Calculated properties

Formula, Space group, System, Theory, Remark, Result, measured
Co2NiCu, P4mm, -, HSE06, -, magnetic moment 1.1 Bohr magnetons per atom, -
Hg3SnSe2Te2, P4/mmm, on the lattice of Pb3SnSe2Te2, PBEsol, -, density of states N(E) averaged over approximately EF ± 0.2 eV 0.508 states/eV per atom, -
tetragonal AgGaS2, -, "biaxial ε∥ = -0.8%, (110) plane", r2SCAN, -, conduction-band effective mass 0.18 mₑ, -
CaTiF6, R-3, -, PBEsol, -, energy at which optical absorption first reaches 10 per micrometre 5.306 eV; reflectance R at λ = 589 nm 4.430 %; index of refraction at 589 nm 1.533; extinction coefficient κ (λ = 589 nm) 0.000; index of refraction at 193 nm 1.208; extinction coefficient κ (λ = 193 nm) 0.055, -
Pd5Cu2Sb, I4/mmm, -, PET-OMat-S (machine-learned potential), -, bulk modulus B 150 GPa, -
Sr4Mg4SnGe3, Pm, -, r2SCAN, -, formation energy per atom -0.6 eV/atom, -
Ba6SnSiO2, P4/mmm, -, r2SCAN, -, atomic volume 32 Å^3/atom, -
Mo3Sb7, Im-3m, uniaxial strain ∥ [001]: -2%, r2SCAN, -, density of states N(E) averaged over approximately EF ± 0.4 eV 0.792 states/eV per atom; energy relative to the unstrained structure 3.798 meV atom⁻¹; uniaxial stress (tension positive) -2.662 GPa, -
C20H14N2O2, P-1, -, HISS, -, calculated Eg 2.8 eV, -
Pd6NiBi, P4/mmm, -, HSE06, "doubtful: the run may have ended in a false, metastable or unconverged electronic or spin state", magnetic moment 0.3 Bohr magnetons per atom, -
Mn2Nb5, I4/mmm, -, SevenNet-0 (machine-learned potential), -, min. optical phonon freq. at Γ (imag. as negative) 49.97 cm⁻¹, -
RuPd5, C2/m, -, r2SCAN, -, density of states N(E) averaged over approximately EF ± 0.2 eV 1.541 states/eV per atom, -
TaW2Ti4Nb2, C2/m, -, HSE06, -, density of states N(E) averaged over approximately EF ± 0.2 eV 1.056 states/eV per atom, -
HfSn3S6Se2, P3m1, -, HSE06, -, calculated Eg 1.1 eV, -
InGa4Sb5, Imm2, -, HSE06, -, calculated min. direct gap 0.590 eV, -
Gd3Sn7, Cmmm, -, PBEsol, -, atomic volume 25 Å^3/atom, volume 25.91 Å³/atom (diffraction)